Simulation summary

We ran r2SCAN+D3(BJ) on HgAlBr4 (P-1) and found that its directionally averaged hole effective mass (harmonic mean) is 1.209 m_e. When hexagonal Ti2Ba3O3S4 (P6_3, hexagonal) is calculated with r2SCAN+rVV10, the directionally averaged hole effective mass (harmonic mean) is 4.069 m_e. When monoclinic K2RbAgCl4 (P2/m, monoclinic) is calculated with r²SCAN (remark: doubtful), the directionally averaged hole effective mass (harmonic mean) is 5.118 m_e. When Mg2Ge2P3As (C2) is calculated with r²SCAN, the directionally averaged hole effective mass (harmonic mean) is 0.284 m_e, the Hill shear modulus is 33.62 GPa, the polycrystalline Young's modulus (Hill) is 86.63 GPa, the Poisson's ratio (Voigt–Reuss–Hill average) is 0.288 and the polycrystalline longitudinal sound velocity is 5.842 km s⁻¹. When tetragonal Bi2O2Se (I4/mmm, tetragonal) (uniaxial [100] strain of -1.6%) is calculated with r²SCAN, the directionally averaged hole effective mass (harmonic mean) is 0.502 m_e, the strain-induced change in total energy is 2.030 meV per atom and the σ (uniaxial, tension positive) is -2.074 GPa. Experiment gives unstrained Bi2O2Se (I4/mmm) a hole mass of 2.41 m_e (single crystal, longitudinal, ARPES). When Föppl-structure LiO (-4.5% (10-10) biaxial strain) is calculated with HSE06 (remark: doubtful), the directionally averaged hole effective mass (harmonic mean) is 1.750 m_e. When monoclinic C3HClTe3 (P2_1/c, monoclinic) (at a pressure of 6 GPa) is calculated with r2SCAN+rVV10+SOC (remark: doubtful), the directionally averaged hole effective mass (harmonic mean) is 1.563 m_e. When Kr (Fm-3m) is calculated with MS2 (remark: doubtful), the directionally averaged hole effective mass (harmonic mean) is 3.038 m_e. When kyanite (Al2SiO5) (-3.6% (100) biaxial strain) is calculated with PBEsol, the directionally averaged hole effective mass (harmonic mean) is 2.019 m_e and the direction-averaged in-plane stress σip (positive for tension) is -16.14 GPa. When hexagonal LaGdO3 (P6_3/mmc, hexagonal) is calculated with PBEsol+SOC (remark: doubtful), the directionally averaged hole effective mass (harmonic mean) is 1.853 m_e. We ran LDA on monoclinic C6N6S3 (P2_1/m, monoclinic) and found that its directionally averaged hole effective mass (harmonic mean) is 2.870 m_e. We ran LDA on monoclinic C2H6Zn (P2_1/c, monoclinic) (at a pressure of 1 GPa) (remark: doubtful) and found that its directionally averaged hole effective mass (harmonic mean) is 1.706 m_e. When In2ZrCl6 (P-3m1) is calculated with r2SCAN+rVV10, the directionally averaged hole effective mass (harmonic mean) is 0.879 m_e. We ran r2SCAN+D3(BJ) on thortveitite-type In2Ge2O7 (C2/m, monoclinic) (+3% [001]/[010] shear strain) (remark: doubtful) and found that its directionally averaged hole effective mass (harmonic mean) is 1.387 m_e. When monoclinic SnGeSi4N8 (Pm, monoclinic) is calculated with mBJ (remark: doubtful), the directionally averaged hole effective mass (harmonic mean) is 1.742 m_e. When monoclinic Al7P2Bi3Sb2 (Cm, monoclinic) is calculated with r²SCAN, the directionally averaged hole effective mass (harmonic mean) is 0.244 m_e.